{"compound": "orthorhombic GeS", "space_group": "Pnma", "system": "sheet, 2 layers", "method": "PBE0@PBE", "computed minimum direct band gap [eV]": 2.960, "measured": "bulk GeS (Pnma): smallest direct gap 1.59 eV (single crystal, 295 K, photoreflectance)"}
{"compound": "HfZrO4", "space_group": "P21", "system": "(100) surface, 10.1 Å film", "method": "PBEsol", "computed minimum direct band gap [eV]": 3.510}
{"compound": "PtHfSe4", "space_group": "C2/m, monoclinic", "system": "atomically thin sheet, 1 monolayer", "method": "HSE06@PBE", "computed minimum direct band gap [eV]": 1.465}
{"compound": "LiF", "system": "(001) film, about 10 Å thick", "method": "MS2", "computed minimum direct band gap [eV]": 7.355}
{"compound": "tetragonal PtS(101) slab", "system": "18.1 Å thick film", "method": "HSE06", "computed minimum direct band gap [eV]": 1.553, "measured": "PtS (tetragonal, B17, P42/mmc): band gap 0.64 eV (polycrystal, thermal gap, p-type)"}
{"compound": "ScBi2SbSe2Te4", "space_group": "Pm, monoclinic", "system": "atomically thin sheet, 2 monolayers", "method": "PBE+D3(BJ)", "computed minimum direct band gap [eV]": 0.970}
{"compound": "AlSb(110) slab", "system": "13.2 Å thick film", "method": "HSE06", "computed minimum direct band gap [eV]": 1.900, "measured": "bulk AlSb (F-43m): smallest direct gap 2.22 eV"}
{"compound": "CuPN2", "space_group": "I-42d", "system": "(110) surface, 7.7 Å film", "method": "PBE+D4", "computed minimum direct band gap [eV]": 1.574}
{"compound": "KI(001) slab", "space_group": "Fm-3m, cubic", "system": "10.5 Å thick film", "method": "HSE06@PBE", "computed minimum direct band gap [eV]": 4.938, "measured": "bulk KI (B1 (NaCl-type), Fm-3m): band gap 6.2 eV"}
{"compound": "ordered WS1.5Se0.5", "space_group": "Pmn21, orthorhombic", "system": "atomically thin sheet, 2 monolayers", "method": "HSE03", "computed minimum direct band gap [eV]": 1.802}
{"compound": "In3Se2S", "space_group": "Cm, monoclinic", "system": "atomically thin sheet, 1 monolayer", "method": "PBE0@PBE", "computed minimum direct band gap [eV]": 3.150}
{"compound": "ordered Sn0.5Si0.5O2(100) slab", "space_group": "P-421m, tetragonal", "system": "6.7 Å thick film", "method": "HSE06@PBE", "computed minimum direct band gap [eV]": 3.654}
{"compound": "AlIn4N2Sb3(11-20) slab", "space_group": "R3m, rhombohedral", "system": "6.2 Å thick film", "method": "r²SCAN+D3(BJ)-ATM", "computed minimum direct band gap [eV]": 0.440}
{"compound": "SnPb2Se3(100) slab", "space_group": "Immm, orthorhombic", "system": "4.3 Å thick film", "method": "PBE", "computed minimum direct band gap [eV]": 1.592, "measured": "SnPb2Se3 (alloy, Fm-3m): band gap 0.1 eV (film, doped, 2 K, infrared Landau-level magneto-spectroscopy)"}
{"compound": "ZnHgBeTe3(010) slab", "space_group": "Cm, monoclinic", "system": "4.3 Å thick film", "method": "PBE+D3(BJ)", "computed minimum direct band gap [eV]": 2.039}
{"compound": "alpha-quartz GeO2(0001) slab", "space_group": "P3221, trigonal", "system": "11.4 Å thick film", "method": "r²SCAN", "computed minimum direct band gap [eV]": 4.464, "measured": "bulk GeO2 (hexagonal, quartz type, P3121): band gap 6.6 eV"}